formula & space group & case & functional & remark & result & experiment \\
\hline
CdZnSeS & R3m, #160 & - & HSE06+SOC & - & thermopower S (undoped, a direction, 900 K) -447 μV/K; intrinsic Seebeck coefficient along the c axis at 900 K -870 μV/K & - \\
hexagonal potassium lithium sulfate & - & - & r²SCAN & - & volume per atom 14.1 Å^3/atom & volume 14.12 Å³/atom (diffraction) \\
AgCuCdSiSe4 & I-4 & - & r²SCAN & - & root mean square atomic displacement (Ag, ∥ c, 298 K) 0.187 angstrom; root mean square atomic displacement (Ag, ⊥ c, 298 K) 0.169 angstrom; root mean square atomic displacement (Cu, ∥ c, 298 K) 0.145 angstrom; root mean square atomic displacement (Cu, ⊥ c, 298 K) 0.153 angstrom; root mean square atomic displacement (Cd, ∥ c, 298 K) 0.154 angstrom; root mean square atomic displacement (Cd, ⊥ c, 298 K) 0.136 angstrom & - \\
Zn2NiTeO6 & C2/c, #15 & - & r²SCAN+U & has imaginary modes & frequency of the most unstable phonon mode -27 cm⁻¹; maximum phonon frequency 752 cm⁻¹; zone-center wavenumber νLO of the highest longitudinal mode 751 cm⁻¹ & - \\
Ba3SrBiO6 & R-3 & at 300 K & r²SCAN & - & median mean free path Λ of thermal energy carriers 10 nm; κ-weighted median phonon speed 2.1 km s⁻¹; τ_median of heat-conducting phonons 4.9 ps & - \\
wurtz-kesterite Li2ZnSnS4 & - & - & r²SCAN & - & high-frequency dielectric constant 4.64; phonon contribution to the static permittivity 2.73; optical index n 2.15; refractive index anisotropy (Δn) 0.050; R (below Eg) 0.134; αe 22.4 Å³ per formula unit & - \\
Mg4Mo2O9 & C2/c, #15 & - & HSE & - & high-frequency dielectric constant 4.06; optical index n 2.01; refractive index anisotropy (Δn) 0.073; R (below Eg) 0.113; αe 19.2 Å³ per formula unit & - \\
ScNbNi2Sn2 & R3m, #160 & - & r²SCAN & - & total (electronic + ionic) dielectric constant 26.7 & - \\
LaGeBO5 & P31 & at 600 K & r²SCAN & - & lattice thermal conductivity along the a axis 1.6 W/(m K); LTC along the b-axis 1.6 W/(m K); LTC along the c-axis 3.1 W/(m K) & - \\
PdTe2O5 & C2/c, #15 & - & r²SCAN+rVV10 & - & palladium phonon band centre 176 cm⁻¹; tellurium phonon band centre 182 cm⁻¹; oxygen phonon band centre 417 cm⁻¹ & - \\
HgBeTe2 & Pmc2_1, #26 & - & r²SCAN and r²SCAN+rVV10 & - & max. polar LO freq. 479 cm⁻¹ & - \\
LiLa4AuO8 & Cmmm & - & r²SCAN & - & root-mean-square displacement of gold atoms along a at 298 K 0.063 angstrom; RMS atomic displacement (Au, b axis, 298 K) 0.071 angstrom; root mean square atomic displacement (Au, ∥ c, 298 K) 0.063 angstrom; root-mean-square displacement of oxygen atoms along a at 298 K 0.085 angstrom; RMS atomic displacement (O, b axis, 298 K) 0.097 angstrom; root mean square atomic displacement (O, ∥ c, 298 K) 0.085 angstrom & - \\
MgGaON & Pca2_1, #29 & - & r²SCAN & - & position of the strongest infrared absorption band 460 cm⁻¹; intensity of the strongest IR band 450 km/mol; total integrated IR intensity 2804 km/mol; max. polar LO freq. 748 cm⁻¹ & - \\
Mg3Se2S & Cc & electrons & HSE06+SOC & - & Seebeck coefficient S at T = 300 K and doping concentration 1e+18 cm⁻³ -304 μV/K; Seebeck coefficient S at T = 300 K and doping concentration 1e+19 cm⁻³ -128 μV/K; Seebeck coefficient S at T = 300 K and doping concentration 1e+20 cm⁻³ -33 μV/K & - \\
iron diarsenide & Pnnm, #58 & - & r²SCAN & - & thermal pressure coefficient along the a axis at 300 K 3.9 MPa/K; ∂Pb/∂T at constant strain at 300 K 3.7 MPa/K; compressive thermal stress along c per unit temperature rise in a fixed cell at 300 K 2.9 MPa/K & - \\
SnSb4Se7 & P-3m1, #164 & - & r²SCAN+rVV10 & - & ⟨ωph⟩ 103 cm⁻¹; Debye temperature from the mean phonon frequency 197 K; widest phononic band gap 0 cm⁻¹; phonon zero-point energy EZP 19.1 meV atom⁻¹; cv at 298 K 0.252 J/g·K & - \\
β-magnesium molybdate & C2/m, #12 & - & r²SCAN & - & CBM shift per unit temperature at 300 K excluding lattice expansion -0.58 meV/K; CBM ZPR (fixed lattice) -423 meV; phonon-induced CBM shift at T = 300 K in a fixed cell -520 meV & - \\
CuTi2O2(PO4)2 & P21/c & at 600 K & r²SCAN & - & phononic part of the thermal conductivity 2.3 W/(m K); κL (isotopically pure) 2.3 W/(m K); lattice thermal conductivity at a grain size of 100 nm 2.1 W/(m K); lattice thermal diffusivity (D_lat) 0.75 mm²/s; CV per unit volume 3.08 MJ/(m³ K); specific-heat-weighted anharmonic phonon linewidth in percent of frequency 4.9 & - \\
BaZnSi3O8 & P-1 & at 300 K & r²SCAN & - & lattice thermal conductivity along the a axis 1.4 W/(m K); LTC along the b-axis 2.2 W/(m K); LTC along the c-axis 1.4 W/(m K) & - \\
RbRa2Ni2F9 & R3m & at 300 K & r²SCAN+U & - & wavenumber below which vibrational modes carry 50% of the heat current 36 cm⁻¹; wavenumber below which vibrational modes carry 90% of the heat current 155 cm⁻¹ & - \\
BiRuTe & P2_1/c, #14 & p-type conduction & HSE06+SOC & - & Seebeck coefficient S at T = 300 K and doping concentration 1e+18 cm⁻³ 492 μV/K; Seebeck coefficient S at T = 300 K and doping concentration 1e+19 cm⁻³ 299 μV/K; Seebeck coefficient S at T = 300 K and doping concentration 1e+20 cm⁻³ 138 μV/K; Seebeck coefficient S at T = 300 K and doping concentration 1e+21 cm⁻³ 52 μV/K & - \\
ZnBe2S3 & Fdd2, #43 & electrons in the conduction band & r²SCAN+SOC & - & largest ratio of power factor to scattering time at 300 K with a thermopower of at least 100 μV/K in magnitude 7.0 ×10¹⁰ W/(m K² s) & - \\
AgTaO(SeO3)2 & Cmcm & electrons & r²SCAN+SOC & - & maximum power factor divided by relaxation time at 300 K 13 ×10¹⁰ W/(m K² s); maximum power factor divided by relaxation time at 600 K 22 ×10¹⁰ W/(m K² s); maximum power factor divided by relaxation time at 900 K 32 ×10¹⁰ W/(m K² s) & - \\
ZnInAlS4 & I-4, #82 & - & r²SCAN & - & max. polar LO freq. 485 cm⁻¹ & - \\